Crystal  Space group  System  observed  Method  Result
PbSnO2  -  two-dimensional (2D) nanosheet, under an in-plane biaxial strain of +1.6%  -  WC  conduction band minimum below the vacuum level 1.92 eV
TiWRh3Co3  P-4m2  -  -  PBE  ΔE_f -0.33 eV per atom
wurtzite BeO  P63mc  -1.6% uniaxial strain along [0001]  unstrained BeO (P63mc): band gap 10.6 eV  HSE06@PBE  theoretical band gap 9.55 eV
Ta5P6  P63/mcm  -  -  PBEsol  density of states within about 0.4 eV of the Fermi energy 0.395 states/eV per atom
As2Se3  -  sheet, +1.6% uniaxial strain along a shortest lattice vector  -  PBEsol  unit cell dimension a 4.216 Å; cell length b 11.96 Å; ⟨d_NN⟩ 2.395 Å; vertical height h between the lowest and highest atoms 2.917 Å; d_min(As–first shell) 2.380 Å; distance from arsenic to the furthest atom in its first coordination sphere 2.455 Å
Ti4Si3Ge  P2/m  -  -  r²SCAN  d_min(Si–first shell) 2.592 Å; distance from silicon to the furthest atom in its first coordination sphere 2.998 Å
CuNi2O3  C2/m  -  -  PBEsol  unit cell dimension a 5.100 Å; cell length b 8.786 Å; unit-cell edge length c 5.096 Å; ρ 7.118 g cm⁻³; ⟨d_NN⟩ 1.991 Å; interaxial angle β in the conventional cell 110.7 °
α-sodium disulfide  -  uniaxially strained by +3% along [11-20]  unstrained NaS (R-3m): volume 26.23 Å³/atom (diffraction)  PBEsol  cell volume per atom 22.2 Å³/atom
Li2BiNbO6  R-3  -  -  PBE  lowest ω_opt(Γ) (< 0 if imaginary) 116.2 cm⁻¹
NbP  I41md  +0.75% biaxial strain in the (100) plane  -  PBE  lowest ω_opt(Γ) (< 0 if imaginary) 176.9 cm⁻¹
half-Heusler TiCoAs  F-43m  at 5 GPa  -  PBEsol  cell volume per atom 13.8 Å³/atom
B20 RuGe  P213  +1% biaxial strain in the (111) plane  -  PBE  cell volume per atom 14.8 Å³/atom